Computed values

Compound & Symmetry & System & Functional & Remark & Highest phonon wavenumber at q = 0 (without LO–TO splitting) [cm^-1] & measured \\
\hline
trigonal Sn$_{2}$HfS$_{4}$Se$_{2}$ & P$\bar{3}$m1 & - & optB88-vdW & without LO-TO splitting & 319 & - \\
MgSnS3 & Pnma & - & PET-OMAD-S (machine-learned potential) & without LO-TO splitting & 363 & - \\
ZrRuNiMg & F-43m & - & GGA-PBEsol & without LO-TO splitting & 307 & - \\
monoclinic Fe$_{3}$YLa$_{2}$Si$_{6}$ & C2/m & +2.25% shear strain between [100] and [010] & PET-OMAD-S (machine-learned potential) & without LO-TO splitting & 397 & - \\
8H-SiC & - & +3% uniaxial strain along [1-100] & GGA-PBEsol & without LO-TO splitting & 932 & unstrained SiC (3C (zinc blende), F-43m): highest zone-centre phonon = 797.5 cm⁻¹ (292 K, FTIR reflectance) \\
rhombohedral CeLi$_{2}$CsCl$_{6}$ & R$\bar{3}$ & - & MACE-MPA-0 (machine-learned potential) & without LO-TO splitting & 276 & - \\
orthorhombic Pt$_{3}$Ti$_{3}$GeSi$_{2}$ & Imm2 & - & r²SCAN & without LO-TO splitting & 364 & - \\
trigonal Mo$_{2}$HfO$_{8}$ & P$\bar{3}$m1 & -3.6% biaxial strain in the (0001) plane & HSE06+D3 & without LO-TO splitting & 1090 & - \\
Li2GeMoN4 & I-4 & +2% biaxial strain in the (001) plane, other dimensions held & GGA-PBEsol & without LO-TO splitting & 904 & - \\
trigonal Te & P3$_{1}$21 & - & HSE & without LO-TO splitting & 157 & highest zone-centre phonon = 141.1 cm⁻¹ (hexagonal (trigonal) tellurium, Raman) \\
cubic Ru$_{3}$W & Pm$\bar{3}$m & - & HSE03 & without LO-TO splitting & 189 & - \\
TiIrCoAl & F-43m & at 16 GPa & GGA-PBEsol & without LO-TO splitting & 368 & - \\
trigonal Au$_{2}$Pd$_{2}$Mo & P$\bar{3}$m1 & - & EAM (force field) & without LO-TO splitting & 191 & - \\
orthorhombic InScS$_{3}$ & Cmc2$_{1}$ & - & r²SCAN+D3(BJ) & without LO-TO splitting & 374 & - \\
trigonal Sn$_{2}$SiS$_{2}$Se$_{4}$ & P3m1 & - & PET-OMat-S+D3(BJ) (machine-learned potential) & without LO-TO splitting & 445 & - \\
WSSe & R3m & +1% biaxial strain in the (0001) plane & SevenNet-0+D3(BJ) (machine-learned potential) & without LO-TO splitting & 395 & WSSe (Janus 2H-type monolayer, P3m1): highest zone-centre phonon = 420 cm⁻¹ (monolayer, 298 K, Raman) \\
SrYAgTe3 & Cmcm & on the lattice of BaYAgTe3 & GGA-PBEsol & without LO-TO splitting & 160 & - \\
hexagonal AgCu & P$\bar{6}$m2 & - & r²SCAN & without LO-TO splitting & 207 & - \\
MoIr & P4/mmm & - & r²SCAN & without LO-TO splitting & 164 & - \\
trigonal Al$_{2}$Fe$_{7}$ & P$\bar{3}$m1 & - & EAM (force field) & without LO-TO splitting & 332 & - \\
cubic InCuIrHf & F$\bar{4}$3m & - & PET-OMAD-S (machine-learned potential) & without LO-TO splitting & 166 & - \\
tetragonal HgBeGe$_{2}$P$_{4}$ & I$\bar{4}$ & - & HSE & without LO-TO splitting & 536 & - \\
AgCuHgGeSe4 & I-4 & +1% biaxial strain in the (100) plane & PET-MAD-S 1.6+D3(BJ) (machine-learned potential) & without LO-TO splitting & 254 & - \\
AlB2-type TiB2 & P6/mmm & -1.2% biaxial strain in the (10-10) plane & GGA-PBEsol & without LO-TO splitting & 930 & - \\
tetragonal SrLi$_2$SiTe$_4$ & I$\bar{4}$2m & - & r²SCAN & without LO-TO splitting & 356 & - \\
rhombohedral Na$_2$CaSnBr$_6$ & R3 & - & GGA-PBEsol & without LO-TO splitting & 187 & - \\
hexagonal K$_{3}$BO$_{3}$ & P6$_{3}$/m & - & MACE-MPA-0+D3(BJ) (machine-learned potential) & without LO-TO splitting & 1104 & - \\
trigonal PbGe$_{4}$C & P3m1 & on the lattice of SnGe4C & GGA-PBEsol & without LO-TO splitting & 592 & - \\
rhombohedral Cd$_{4}$SSe$_{2}$Te & R3m & +1% biaxial strain in the (10-10) plane & Stillinger-Weber (force field) & without LO-TO splitting & 348 & - \\
tetragonal AlGa$_{2}$P$_{2}$As & I$\bar{4}$m2 & - & PET-OMAD-S (machine-learned potential) & without LO-TO splitting & 427 & - \\
monoclinic Al$_{4}$SrO$_{7}$ & C2/c & +1% biaxial strain in the (001) plane & r²SCAN & without LO-TO splitting & 949 & - \\
monoclinic In$_{2}$TeS$_{4}$ & C2/m & - & MACE-MPA-0+D3(BJ) (machine-learned potential) & without LO-TO splitting & 334 & - \\